Calculated properties

crystal  space group  case  experiment  functional  remark  result
Sc2F3Br3  -  Se_Br center in a sheet, 1 out of 12  -  PBE  -  net μ_spin per cell 1 μ_B; max. atomic spin moment m_s 0.489 μ_B
Ta3Ge4Si2(001) surface  C222  film thickness 13.4 Å  -  PBE  -  work function 4.51 eV
B3N2As(100) surface  C2/m  film thickness 10.8 Å  -  PBE  -  surface energy γ 0.16 J/m²
beta-Li3Sb(110) surface  -  film thickness 11.5 Å  Li3Sb (Fm-3m): smallest direct gap = 3.1 eV (film, optical)  HSE06@PBE  -  computed direct band gap 1.397 eV
CoNiGeSi  Pmc21  -  -  PBE  doubtful: it includes the strain energy of another functional's geometry  formation energy per atom -0.31 eV/atom
NiSi2(110) surface  Fm-3m  film thickness 5.8 Å  -  PBE  -  surface energy γ 1.26 J/m²
CrMoSi2  P2_1  -  -  PBEsol  -  electronic density of states near the Fermi level (within about 0.2 eV) 0.889 states/eV per atom
InSb3Se3S3  -  freestanding sheet  -  HSEsol  doubtful  EA 4.46 eV
rutile-type SiO2(110) surface  -  film thickness 15.0 Å  SiO2 (amorphous): mean surface energy = 0.27 J/m² (surface enthalpy)  rigid-ion Morse (force field)  -  surface energy γ 1.89 J/m²
ordered Hf0.5Zr0.5S2  C2/m  freestanding sheet, 2 monolayers  -  r2SCAN+rVV10  -  EA 5.32 eV
ordered ScIn0.5Ga0.5O3  R3  -  -  PBE  -  volume 11.8 Å³ per atom
CV2  P-3m1  neutral H_i center, 27-atom supercell at +2.25% (0001) epitaxial strain  -  PBEsol  -  electronic density of states near the Fermi level (within about 0.4 eV) 0.608 states/eV per atom
Li2AgAu5  C222  -  -  PBE  -  formation energy per atom -0.32 eV/atom
rutile GeO2  P42/mnm  (101) surface, 9.7 Å film  -  LDA  -  EA 6.08 eV
ordered Ta0.5Nb0.5N  Pmm2  -  -  PBEsol  -  electronic density of states near the Fermi level (within about 0.4 eV) 0.093 states/eV per atom; isotropic shear modulus μ (Hill approximation) 243.3 GPa; isotropic Young's modulus in the Voigt–Reuss–Hill (VRH) scheme 593.0 GPa; Hill-averaged Poisson ratio 0.219
Heusler Co2MnSi  Fm-3m  In substituting for Si, 1 in 8  -  PBEsol  -  electronic density of states near the Fermi level (within about 0.4 eV) 0.403 states/eV per atom; net μ_spin per cell 39 μ_B; max. atomic spin moment m_s 2.879 μ_B